DFT results

HSEsol run on Ti4CP2N (No. 164), (11-20) surface plane, 6.3-Å-thick slab finished: work function = 4.20 eV
SCAN+rVV10 run on Cu2Ni3La (No. 191), substitutional Mn impurity at the Cu site (Mn_Cu), 1-in-12 replacement finished: density of states within about 0.4 eV of the Fermi level = 0.646 states/eV per atom, spin polarisation near the Fermi level = -11.24 %, net spin moment of the cell = 5.181 μB, largest spin moment on one atom = 3.733 μB
PET-MAD-S 1.6 (machine-learned potential) run on MgLa2Zn (Fm-3m) finished: lowest optical phonon at the zone centre (negative if imaginary) = 67.37 cm⁻¹
MS0 run on AgTlS (Pnma), (010) surface, 8.7 Å film (remark: doubtful: it includes the strain energy of another functional's geometry) finished: surface energy = 0.31 J/m2
DFT-PBEsol run on Co8Rh (No. 139), neutral Co vacancy defect (Vac_Co) (next to 10 Co and 2 Rh), supercell size: 27 atoms finished: mean outward shift of the defect site's first shell of neighbours = 0.001 Å, largest shift of a host atom = 0.150 Å
r²SCAN+D3(BJ) run on Ti2Sn3Se10 (C2/m) finished: volume = 24.7 Å³/atom
DFT-PBEsol run on In4SnMnS8 (No. 160), neutral In vacancy defect (Vac_In) (6-fold site), supercell size: 28 atoms (remark: not the ground state) finished: mean outward shift of the defect site's first shell of neighbours = -0.088 Å, largest shift of a host atom = 0.333 Å
DFT-HSE06 run on Pd3In (P63/mmc), (10-10) surface, 9.8 Å film (remark: doubtful: it includes the strain energy of another functional's geometry) finished: surface energy = 1.18 J/m2
r²SCAN+D3(BJ) run on VS2 (R3m) finished: volume = 17.4 Å³/atom
DFT-PBEsol run on Sn2Ga2Au5 (No. 2) finished: volume = 19.7 Å³/atom
BEEF-vdW run on Zn2CuP2O8 (No. 2), (001) surface plane, 18.4-Å-thick slab finished: electron affinity = 6.61 eV
PET-MAD-S 1.6 (machine-learned potential) run on Ag3Rb2FrAs2 (No. 166), neutral Rb vacancy defect (Vac_Rb), 32-site supercell, all Δμ = 0 relative to the elemental phases finished: defect formation energy = 1.38 eV
MS1 run on CdPb2STe2 (No. 164) finished: hole mass (harmonic mean over directions) = 0.569 m_e
r²SCAN+D3(BJ)-ATM+SOC run on SrB2C2 (No. 127), (100) surface plane, 5.4-Å-thick slab finished: computed smallest direct gap = 1.867 eV
r²SCAN+rVV10 run on β-copper(II) orthovanadate (remark: not the ground state; doubtful) finished: computed widest gap near the Fermi level = 0.653 eV; vs experimental value: Cu3V2O8 (P-1): band gap = 2.18 eV (powder, diffuse reflectance)
DFT-r2SCAN run on MgVO3 (Cmcm), (110) surface, 18.6 Å film finished: electron affinity = 3.11 eV
DFT-r2SCAN run on Ir4Fe3Cr (No. 139), (100) surface plane, 9.3-Å-thick slab (remark: doubtful) finished: largest spin moment on one atom = 3.130 μB
DFT-PBEsol run on V2Mo2S3Se5 (No. 6), substitutional Bi impurity at the vanadium site (Bi_V) (site 2 of 2), 1-in-4 replacement finished: density of states within about 0.4 eV of the Fermi level = 0.509 states/eV per atom, spin polarisation near the Fermi level = 4.05 %, largest spin moment on one atom = 0.615 μB
PBEsol+DMFT run on Ni2PtRh (No. 99), (110) surface plane, 5.7-Å-thick slab finished: largest lasting moment of a d shell in the paramagnet = 0.451 μB, largest instantaneous moment of a d shell = 1.300 μB, mass enhancement of the quasiparticles = 1.798
DD-r²SCANH run on GaAgSe2O8 (No. 12) finished: computed widest gap near the Fermi level = 4.716 eV, computed gap between filled and empty levels = 4.716 eV
HSE12+SOC run on Hg2NaKBr6 (No. 148), (11-20) surface plane, 14.2-Å-thick slab finished: computed band gap = 3.89 eV
PET-OMAD-S (machine-learned potential) run on Sc2Ag2C (R-3m) finished: volume = 16.7 Å³/atom
AM05 run on Zn3CdTe4 (No. 160), neutral Cd antisite on the Te site (Cd_Te) (site 4 of 4), 32-site supercell, all Δμ = 0 relative to the elemental phases (remark: doubtful: it includes the strain energy of another functional's geometry) finished: defect formation energy = 2.99 eV
TM run on AgZrHf (No. 107), (100) surface plane, 6.4-Å-thick slab (remark: doubtful: it includes the strain energy of another functional's geometry) finished: surface energy = 2.16 J/m2